r2SCAN+rVV10, from the Fermi surface gives Rb₂Sb₃Te₆ (C2/m) an average Drude plasma frequency of 1.95 eV. HSE06 hybrid DFT gives Sc₂SeS₂ (Immm) a κ_ph at 300 K along the most thermally conductive direction, from the BTE at the HSE06 level of 12.42 W m-1 K-1. r2SCAN meta-GGA gives PrIr₃B₂ (P6/mmm) a mass density of 14.88 g/cm³, an energy relative to competing phases of 37 meV/atom and an electronic DOS g(E_F) of 0.37 per eV per atom. an optimally tuned hybrid (PBE-based) predicts that MgGeP2 (I-42d) has a tuned short-range exact-exchange admixture of 22.9 % and a second central moment of the Wannier function used in the tuning procedure of 2.95 Å². perturbation theory (r2SCAN) gives LiCuIn2Se4 (I-4) a high-frequency dielectric constant used as input to AMSET of 7.6. Boltzmann equation in r2SCAN, with Mg's mass set to 6.9 gives ilmenite-type MgGeO₃ (R3̄) (temperature: 300, mass of: Mg, mass: 6.9) a κ_l,avg (300 K, BTE, r2SCAN, mass of one element modified) of 20.87 W m-1 K-1, a lattice thermal conductivity along the most conductive direction at 300 K (BTE, r2SCAN, atomic mass of one element changed) of 22.54 W m-1 K-1, a lowest directional κ_L at 300 K (r2SCAN, phonon BTE, mass of one element altered) of 17.54 W m-1 K-1, a κ_lat anisotropy ratio (max/min) at 300 K from the r2SCAN phonon BTE with mass substitution on a single element of 1.29, an orientationally averaged lattice thermal conductivity κ_l at 300 K with monoisotopic elements and mass substitution on one species (Peierls–Boltzmann equation, r2SCAN) of 21.46 W m-1 K-1 and a mean relative phonon linewidth at 300 K (BTE, r2SCAN, one element's mass changed) of 1.09 %. r2SCAN meta-GGA gives La₅B₄N₉ (Pbcm) a volume of 13.2 Å³/atom. HSE06+D3 predicts that ordered CdSe₀.₅S₀.₅ (R3m) has a formation enthalpy of -0.71 eV/atom. r2SCAN+rVV10 gives BaAu2S2 (I41/amd) a volume of 26.3 Å³/atom. In the lab, it shows a volume of 26.10 Å³/atom (293 K, diffraction). r2SCAN+U predicts that Zn₃Al₄Cr₂O₁₂ (C2/m) has a mass density of 4.88 g/cm³ and an energy relative to competing phases of 2 meV/atom. r2SCAN meta-GGA gives Ca₃IrO₆ (P2₁/c) a K_0 of 130 GPa. r2SCAN meta-GGA predicts that the (012) surface of Sc7Al3 (Immm) has a surface formation energy of 1.36 J/m^2. the bands' velocities (r2SCAN, with PBEsol's spin-orbit correction) predicts that CaAuBi (F4̄3m) has an unscreened plasma frequency (r2SCAN, spin-orbit corrected where applicable) of 1.54 eV. r2SCAN meta-GGA gives M'-LuTaO4 (P2/c) a K_0 of 135 GPa. r2SCAN+rVV10 predicts that ZrOTe (P4/nmm) has an exfoliation energy per unit area of 21.8 meV/Å². HSE06 hybrid DFT predicts that tetragonal rutile SnO₂ (temperature: 300) has a κ_ph at 300 K along the most thermally conductive direction, from the BTE at the HSE06 level of 61.21 W m-1 K-1, an isotropic average of κ_l at 300 K in the absence of isotopic disorder (HSE06 Boltzmann transport calculation) of 49.51 W m-1 K-1, a fraction of the scattering of heat-carrying phonons arising from four-phonon (4ph) processes in an HSE06 Boltzmann transport calculation at 300 K of 3.3 %, a mean free path above which phonons carry half of the heat at 300 K (Boltzmann transport, HSE06) of 83.6 nm, a lattice thermal conductivity along the a axis at 300 K from the Boltzmann transport equation with HSE06 of 39.73 W m-1 K-1 and a lattice contribution to the thermal conductivity along b at 300 K (Boltzmann transport, HSE06 hybrid functional) of 39.73 W m-1 K-1. In the lab, it shows a thermal conductivity of 55 W/(m K) (rutile, in the basal plane).